We ran r²SCAN on cubic strontium pyrotantalate [Fd-3m] and found that its net spin moment is 0.00 μB per atom.
When Sr2Ca3Pd2Pb [I-42m] is calculated with r²SCAN, the crystal density is 4.85 g/cc, the decomposition energy (negative if stable) is 36 meV/atom, the cohesive energy (E_coh) is 3.23 eV per atom and the density of states at the Fermi level is 0.55 per eV per atom.
We ran r²SCAN on CaPt [Pm-3m] and found that its calculated energy band gap is 0.00 eV.
When Cu2RhSn [F-43m] is calculated with r²SCAN, the net spin moment is 0.00 μB per atom.
We ran r²SCAN on cubic zinc imide [P2_13] and found that its formation energy per atom is -0.23 eV per atom.
When RbOH [Pnma] is calculated with HSE, the calculated smallest direct band-gap energy Eg,dir is 5.32 eV.
We ran r2SCAN+rVV10 on orthorhombic TlAgTe [Pnma] and found that its net spin moment is 0.00 μB per atom.
When GeO2 (dopant: Al, doping density: 10^17/cm³, growth: 950 °C at anion share 1) is calculated with VASP (PBEsol), the EA − EV is 0.112 eV.
When tetragonal Mg2SnSe4 [I-4] is calculated with r2SCAN+rVV10, the net spin moment is 0.00 μB per atom.
When rhombohedral Re2Os2Ir [R-3m] is calculated with r²SCAN, the average volume per atom is 14.3 Å3/atom.
We ran GW (G₀W₀@r2SCAN) on tetragonal TlInSe2 [I4/mcm] (start: r²SCAN) and found that its calculated energy band gap is 1.55 eV. In experiments on it, the band gap is 1.22 eV (single crystal, 300 K, indirect).
When Si: the Si(001) surface with 1 Sb, 1 Si and 3 H added, structure b35f54 is calculated with our DFT code (PBEsol), the energy relative to the starting structure is -2.05 eV.
When BaCaPt2 [Pmmn] is calculated with r²SCAN, the crystal density is 8.96 g/cc, the cohesive energy (E_coh) is 4.73 eV per atom and the density of states at the Fermi level is 0.09 per eV per atom.
We ran r²SCAN on the (111) surface of B2 RuGa [Pm-3m] and found that its WF is 4.82 eV.
When rhombohedral neodymium oxide fluoride is calculated with r²SCAN, the formation energy per atom is -4.11 eV per atom. When it is measured, the formation enthalpy is -1202 kJ/mol (powder, 298 K, oxide melt drop solution calorimetry).
We ran r2SCAN+rVV10 on the (0 0 1) surface of orthorhombic YSeCl [Pmmn] and found that its ionisation energy is 6.59 eV.